Computed values

orthorhombic ordered Ge0.25Si0.75(001) surface (#59) (16.4 Å film, hydrogen-capped) was studied in hybrid DFT (HSE06), where its calculated minimum vertical band gap equals 1.467 eV. monoclinic Bi3SbGa2Te9 (#8) was studied in rVV10, where its calculated minimum vertical band gap equals 0.380 eV. The (10-10) facet of hexagonal TlBr (thallium bromide) (#194) (11.6 Å film) was studied in GW (G₀W₀@r2SCAN), where its calculated minimum vertical band gap equals 4.447 eV. When bulk TlBr (Pm-3m) is measured, the smallest direct gap is 3.05 eV (optical). A sheet of Sn4GeSSe9 (Cm) (2 layers) was studied in optPBE-vdW, where its calculated minimum vertical band gap equals 0.450 eV. Within hybrid DFT (HSE06), monoclinic Ca2SiO4(010) surface (#15) (11.0 Å film) is found to have a calculated minimum vertical band gap of 5.157 eV. cubic LiTaRuSi (lithium tantalum ruthenium silicide) (#216) was studied in hybrid DFT (HSE06), where its calculated minimum vertical band gap equals 2.278 eV. Within DFT (r2SCAN), tetragonal NaCsPo(100) surface (#129) (8.0 Å film) is found to have a calculated minimum vertical band gap of 1.737 eV. The (11-20) facet of hexagonal CsLuTe2 (cesium lutetium telluride) (#194) (4.4 Å film) was studied in DFT-PBEsol, where its calculated minimum vertical band gap equals 2.120 eV. Cd4HgSe5 (R3m) was studied in hybrid DFT (HSE06), where its calculated minimum vertical band gap equals 0.963 eV. trigonal HfLaSbO6(11-20) surface (#149) (10.8 Å film) was studied in DFT-PBEsol, where its calculated minimum vertical band gap equals 2.728 eV. monoclinic BiSb3Se6 (#11) was studied in hybrid DFT (HSE06), where its calculated minimum vertical band gap equals 1.080 eV. A sheet of SnO2 (P-3m1) (1 layer) was studied in r2SCAN+D3(BJ), where its calculated minimum vertical band gap equals 4.003 eV. Measurements on bulk SnO2 (P42/mnm) find a band gap of 3.6 eV (300 K, optical). tetragonal ordered Mg0.2Cd0.8O(100) surface (#82) (11.8 Å film) was studied in HSE03, where its calculated minimum vertical band gap equals 0.768 eV. Within LDA+SOC, rhombohedral UO2F2 (#166) is found to have a calculated minimum vertical band gap of 1.774 eV. Within HSEsol, monoclinic LaHS2(110) surface (#11) (10.1 Å film) is found to have a calculated minimum vertical band gap of 3.423 eV. orthorhombic Ba-Ca-Zn-Bi compound BaCaZnBi2(100) surface (#36) (7.1 Å film) was studied in hybrid DFT (HSE06), where its calculated minimum vertical band gap equals 0.620 eV.